Calculated properties

PBEsol+D3(BJ) predicts that In2 S1 Se1 in P63mc, No. 186 has a hole eff. mass (directional harmonic avg.) of 0.172 mₑ. DFT (PBEsol) predicts that a (110)-oriented intermetallic Ba3Sr surface in Fm-3m, No. 225 (13.7 Å film) has an E_vac − E_F of 2.49 eV. DFT-LDA gives a (11-20)-oriented wurtzite magnesium telluride surface (11.4 Å film) an electron affinity χ of 3.34 eV. r2SCAN meta-GGA predicts that a (001)-oriented palladium surface (5.9 Å film) has a near-Fermi-level density of states (DOS, window half-width ≈ 0.2 eV) of 2.098 states/eV per atom. DFT (PBEsol) predicts that a neutral Bi vacancy in NaBiF6 in Fm-3m (32-atom cell) (remark: doubtful) has a M_tot per cell of 5 μ_B. WC predicts that the (100) face of manganese vanadium oxide (MnVO4) in Pmn21, No. 31 (8.6 Å film) has a magnetic moment of 0.66 μB per atom. DFT (PBE) predicts that the (001) face of molybdenum cobalt boride (MoCo2B4) in Immm, No. 71 (12.4 Å film) has an average distance from each atom to its closest neighbor of 1.936 Å, a height difference between the highest and lowest nuclei in the film of 10.67 Å and a shortest interatomic distance of 1.788 Å. r2SCAN meta-GGA predicts that a neutral Si-on-Ge antisite defect (Si_Ge) (site 1 of 3) in Ge3 N8 Si3 in Cc, No. 9 (28-atom cell, from the pure elements) has a ΔE_f of -2.44 eV. DFT-LDA gives a (111)-oriented vacancy-ordered double perovskite rubidium hexaiodoplatinate surface (6.4 Å film) (remark: doubtful: it includes the strain energy of another functional's geometry) a surface energy per unit area of 0.12 J/m². Measurements on undoped BP (zincblende, F-43m) find a band gap of 2.1 eV (300 K). HSEsol gives a neutral Cu interstitial defect (Cu_i) in wurtzite boron phosphide (36-atom cell) a calculated largest energy gap near the Fermi level of 1.172 eV and a calculated gap between the highest occupied and lowest unoccupied levels of 0.000 eV. MACE-MPA-0 (machine-learned potential) gives Ca2MgWO6 in P21/c a mixing energy relative to Ca3WO6 and Mg3WO6 in the P21/c structure of -48.82 meV atom⁻¹. BLYP gives L11 PtCu a near-Fermi-level density of states (DOS, window half-width ≈ 0.2 eV) of 0.410 states/eV per atom and a mean Fermi velocity ⟨v_F⟩ of 7.665 10⁵ m/s. DFT (PBEsol) gives a Zn-for-Ni substitution (Zn_Ni) in nickel monosilicide in Pmmn, No. 59 (1 in 16) an energy of substitution of 2.37 eV. DFT (PBE) gives a (110)-oriented intermetallic CoCuAl surface in F-43m, No. 216 (3.9 Å film) an average distance from each atom to its closest neighbor of 2.395 Å, a height difference between the highest and lowest nuclei in the film of 2.706 Å and a shortest interatomic distance of 2.373 Å. In experiments on Ca (Fm-3m), the shear modulus is 7.85 GPa (0 K), the Young's modulus is 19.6 GPa (α (fcc)), the C11 is 22.8 GPa (single crystal), the C12 is 16 GPa (single crystal) and the C44 is 16.3 GPa (fcc, single crystal, 295 K). DFT-LDA gives α-calcium a near-Fermi-level density of states (DOS, window half-width ≈ 0.4 eV) of 1.119 states/eV per atom, an isotropic shear modulus μ (Hill approximation) of 9.92 GPa, an E_VRH of 26.02 GPa, a stiffness matrix element C11 of 27.02 GPa, a stiffness matrix element C12 of 20.99 GPa and a stiffness matrix element C44 of 20.73 GPa. In the lab, Sc2O3 (Ia-3) shows a band gap of 6.3 eV. HSE06 hybrid DFT gives scandium oxide in Pbcn, No. 60 a calculated energy band gap of 5.39 eV.